First-principles data

PtPd9Sn2 (P4/mmm)
functional: r2SCAN
lattice parameter along the a axis: 3.997 angstrom
unit-cell edge length c: 11.77 angstrom

W2Mo (C2/m, no. 12), tungsten-site manganese (Mn_W) (next to 6 Mo and 2 W), substituted fraction x = 1/16
functional: r2SCAN
lattice parameter along the a axis: 4.464 angstrom
lattice parameter b: 13.39 angstrom
unit-cell edge length c: 3.157 angstrom
⟨d⟩ from the doped site to its 8 NNs: 2.740 angstrom
volume change per atom: -0.592 %

Sb4Te3 (R-3m, no. 166), tellurium-site selenium (Se_Te) (site 1 of 3), dopant: Se, 4.17%
functional: rVV10
lattice parameter along the a axis: 4.395 angstrom
unit-cell edge length c: 84.52 angstrom
⟨d⟩ from the doped site to its 6 NNs: 3.150 angstrom
volume change per atom: -0.475 %

K2Te5 (C2/m, no. 12)
functional: r2SCAN
lattice parameter along the a axis: 11.29 angstrom
lattice parameter b: 9.076 angstrom
unit-cell edge length c: 5.822 angstrom

calcite CaCO3, carbon-site boron (B_C), substituted fraction x = 1/8
functional: HSE06
lattice parameter along the a axis: 5.010 angstrom
unit-cell edge length c: 17.20 angstrom
⟨d⟩ from the doped site to its 3 NNs: 1.348 angstrom
volume change per atom: 0.581 %

ZnO
functional: HSE06
lattice parameter along the a axis: 3.250 angstrom
unit-cell edge length c: 5.222 angstrom
observed: a = 3.246, c = 5.194 Å (wurtzite, ceramic, XRD Rietveld refinement)

Rb2NaHgF6 (I4/m, no. 87), rubidium-site barium (Ba_Rb), substituted fraction x = 1/6
functional: PBEsol
lattice parameter along the a axis: 6.255 angstrom
unit-cell edge length c: 8.730 angstrom
⟨d⟩ from the doped site to its 12 NNs: 2.996 angstrom
volume change per atom: 0.499 %

Ba4Ir2O9 (P-3m1)
functional: r2SCAN
lattice parameter along the a axis: 5.855 angstrom
unit-cell edge length c: 8.044 angstrom

GaAl7P7As (Cm, no. 8), aluminum-site silicon (Si_Al) (site 5 of 7), dopant: Si, 14.3%
functional: r2SCAN
lattice parameter along the a axis: 25.25 angstrom
lattice parameter b: 3.884 angstrom
unit-cell edge length c: 6.699 angstrom
⟨d⟩ from the doped site to its 4 NNs: 2.310 angstrom
volume change per atom: -1.685 %

BaCoTe2O8 (C2/m, no. 12)
functional: r2SCAN
lattice parameter along the a axis: 8.484 angstrom
lattice parameter b: 5.830 angstrom
unit-cell edge length c: 7.909 angstrom
density: 4.941 g/cm^3
mean NN distance: 1.917 angstrom
β (conventional cell): 95.32 °

In4Ga4P7As (Cm, no. 8)
functional: r2SCAN
lattice parameter along the a axis: 13.43 angstrom
lattice parameter b: 4.034 angstrom
unit-cell edge length c: 13.97 angstrom
β (conventional cell): 100.0 °

MgSc2Zn (P4/mmm, no. 123)
functional: r2SCAN
lattice parameter along the a axis: 3.395 angstrom
unit-cell edge length c: 7.275 angstrom